Crystal & Symmetry & Functional & Bulk modulus B [GPa] & measured \\
\hline
trigonal lead cadmium sulfide (Pb$_{2}$CdS$_{3}$) & P$\bar{3}$m1 & RPBE & 54 & - \\
PbSi5C6 & P31m & DFT (PBE) & 188 & - \\
tetragonal ruthenium cobalt platinum silicide (RuCoPtSi$_{6}$) & I4mm & MACE-MPA-0 (machine-learned potential) & 156 & - \\
monoclinic Na$_{3}$Co$_{3}$GeO$_{8}$ & P2/m & SevenNet-l3i5 (machine-learned potential) & 110 & - \\
trigonal ordered Hg$_{0.5}$Zn$_{0.5}$S & P3m1 & DFT (PBEsol) & 66 & - \\
CaTiO3 & Pm-3m & DFT (PBE) & 177 & CaTiO3 (orthorhombic perovskite, Pnma): bulk modulus 170.9 GPa (single crystal, single-crystal XRD equation of state) \\
rhombohedral molybdenum tin sulfide (MoSn$_{3}$S$_{8}$) & R$\bar{3}$m & PET-MAD-S 1.6 (machine-learned potential) & 41 & - \\
orthorhombic Cd$_{7}$SnS$_{4}$Se$_{4}$ & Cmmm & MACE-MPA-0 (machine-learned potential) & 61 & - \\
CoNi3Al8 & P4/mmm & SevenNet-l3i5 (machine-learned potential) & 107 & - \\
rhombohedral lead cadmium telluride (PbCdTe$_{2}$) & R$\bar{3}$m & DFT (PBE) & 42 & - \\
trigonal Mo$_{2}$Ru$_{2}$CP$_{3}$ & P3m1 & PET-MAD-S 1.6 (machine-learned potential) & 226 & - \\
Sr2GaTaO6 & Fm-3m & DFT (PBEsol) & 177 & - \\